DFT results

Task: estimate the HISS+SOC result for Ba3Li2Zn (P4/mmm, #123).
Answer: near-Fermi-level density of states (DOS, window half-width ≈ 0.2 eV) 1.057 states/eV per atom

Q: What does DFT-HSE06 give for AgTaSe3 (Cmcm, #63)?
A: The atomic volume is 21.4 Å^3/atom.

Q: What does DFT-PBEsol give for Ga5AlN4P2 (P3m1, #156)?
A: The Debye temperature Θ_D from the average sound velocity is 514.3 K.

Q: What does MACE-MPA-0 (machine-learned potential) give for Hf2ZrGa3 (Cmmm, #65) (under biaxial strain of +2.25% in the (001) plane, other dimensions fixed) (remark: without LO-TO splitting)?
A: The top zone-centre optical mode is 164 cm^-1.

Task: estimate the PET-MAD-S 1.6 (machine-learned potential) result for CsScS2 (R-3m, #166).
Answer: elastic stiffness c44 26.29 GPa, isotropic Poisson ratio (VRH) 0.257, longitudinal wave speed c_L in a polycrystal 4.766 km s⁻¹, transverse elastic wave velocity in the polycrystal 2.726 km s⁻¹ and Debye temperature Θ_D from the average sound velocity 304.6 K

Q: What does r2SCAN+D3(BJ) give for Ca2Pd3Sn2 (R3m, #160)?
A: The atomic volume is 20.9 Å^3/atom.

Q: What does DFT-PBEsol give for Ca2PtP (Amm2)?
A: The B_0 is 63 GPa.

Task: estimate the DFT-PBEsol result for MgPb2Se3 (P-3m1, #164) (-2.4% (0001) biaxial strain).
Answer: unit-cell edge length a 4.057 Å, c-axis lattice parameter 10.56 Å, ρ_calc 7.455 g/cc, average nearest-neighbor distance ⟨d_NN⟩ 2.882 Å, minimum first-shell distance around Mg 2.763 Å and longest Mg bond length in the first coordination shell 2.763 Å

Q: What does PET-MAD-S 1.6+D3(BJ) (machine-learned potential) give for CsKLi4AsP (Pmm2, #25) (at the lattice parameters of CsRbLi4AsP)?
A: The lowest optical phonon frequency at Γ (imaginary shown as negative) is 57.53 cm^-1.

Task: estimate the DFT-r2SCAN result for ordered RhSn1.5Ge0.5 (Fmm2, #42).
Answer: lowest optical phonon frequency at Γ (imaginary shown as negative) 56.25 cm^-1

Task: estimate the DFT (LDA) result for Ga8PAs5Sb2 (R3m, #160) (at the lattice parameters of Al8PAs5Sb2).
Answer: theoretical electronic band gap 0.00 eV

Task: estimate the DFT-r2SCAN result for CdZn5S3Se3 (P3m1, #156) (remark: without LO-TO splitting).
Answer: top zone-centre optical mode 335 cm^-1

Task: estimate the DFT-PBEsol result for In5GaN6 (P2/m, #10).
Answer: B_0 182 GPa

Q: What does DFT (LDA) give for V2Pd5Rh (I4/mmm)?
A: The near-Fermi-level density of states (DOS, window half-width ≈ 0.2 eV) is 1.176 states/eV per atom, the spin polarization near E_F is 72.79 % and the highest spin magnetic moment among all atomic sites is 0.886 Bohr magnetons.

Task: estimate the DFT-HSE06 result for Sc6Sn2C (Fm-3m, #225).
Answer: lowest optical phonon frequency at Γ (imaginary shown as negative) 108.1 cm^-1

Q: What does DFT-r2SCAN give for ordered Si0.5Ge0.5 (P2_1, #4)?
A: The low-frequency dielectric constant is 21.7.

Task: estimate the MACE-MPA-0 (machine-learned potential) result for HfZr3Pt2N2 (P3m1, #156) (remark: without LO-TO splitting).
Answer: top zone-centre optical mode 361 cm^-1

Q: What does GW (G₀W₀@r2SCAN) give for Na2PtSe2 (Cmc2_1, #36) (uniaxial strain ∥ [010]: +1.2%)?
A: The theoretical minimum direct band gap is 2.615 eV.

Q: What does DFT-r2SCAN give for La2Sc2InN5 (R3m, #160)?
A: The ρ_calc is 6.407 g/cc, the average nearest-neighbor distance ⟨d_NN⟩ is 2.378 Å, the unit-cell edge length a is 3.437 Å, the c-axis lattice parameter is 41.99 Å and the La-site bond length averaged over the 6 nearest neighbours is 2.548 Å.

Q: What does vdW-DF-cx give for ZrTa2C (Cmmm, #65)?
A: The lowest optical phonon frequency at Γ (imaginary shown as negative) is 109.9 cm^-1.

Task: estimate the DFT-HSE06 result for Ag2CdSnSSe3 (Cm).
Answer: electron effective mass m* 0.11 m_0

Q: What does optB88-vdW give for Sc2BiAs (R-3m, #166)?
A: The atomic volume is 23.8 Å^3/atom.

Q: What does r2SCAN+D3(BJ) give for BCl3 (P6_3/m, #176) (at p = 4 GPa)?
A: The atomic volume is 20.0 Å^3/atom.
When BCl3 (P63/m) at ambient pressure is measured, the volume is 26.21 Å³/atom (diffraction).

Q: What does DFT-PBEsol give for Pd2Si (Immm)?
A: The near-Fermi-level density of states (DOS, window half-width ≈ 0.2 eV) is 0.329 states/eV per atom, the mean Fermi speed is 8.439 10⁵ m/s, the G_VRH is 55.43 GPa, the Young's modulus (Voigt–Reuss–Hill average) is 151.4 GPa, the direction-averaged Drude plasma frequency is 7.127 eV and the bare in-plane plasma frequency ω_p,ab is 7.637 eV.
When Pd2Si (P-62m) is measured, the plasma energy is 2.8 eV (Drude fit to optical constants).

Task: estimate the PET-OMAD-S (machine-learned potential) result for α-AgGaO2 (R-3m, #166).
Answer: lowest optical phonon frequency at Γ (imaginary shown as negative) 79.57 cm^-1

Task: estimate the SevenNet-0 (machine-learned potential) result for Mg2Hg2Te3Se (Cm, #8).
Answer: formation energy from the elements -0.58 eV/atom

Task: estimate the DFT-PBEsol result for HfWRuC (P-6m2, #187) (at the lattice parameters of TiWRuC).
Answer: ab-plane electron-phonon resistivity at 300 K 15.55 uOhm cm, e-ph resistivity at 300 K (I ∥ c) 62.75 uOhm cm, electron-phonon coupling parameter 0.395 and electron mean free path λ (300 K) 5.974 nm

Task: estimate the DFT-PBEsol result for Pt3Si2 (R-3m, #166).
Answer: theoretical electronic band gap 0.00 eV

Q: What does DFT-PBEsol give for Ca2PdAu (Fm-3m, #225) (-0.5% (110) biaxial strain)?
A: The atomic volume is 21.7 Å^3/atom.

Task: estimate the CAM-B3LYP result for VIrGe (F-43m, #216).
Answer: theoretical electronic band gap 3.89 eV

Q: What does rVV10 give for ordered MoSe0.5Te1.5 (Pm, #6) (uniaxial strain ∥ [100]: +3%) (remark: without LO-TO splitting)?
A: The top zone-centre optical mode is 290 cm^-1.

Task: estimate the SCAN+rVV10 result for NaAlGeO4 (I-4, #82).
Answer: electron effective mass m* 0.44 m_0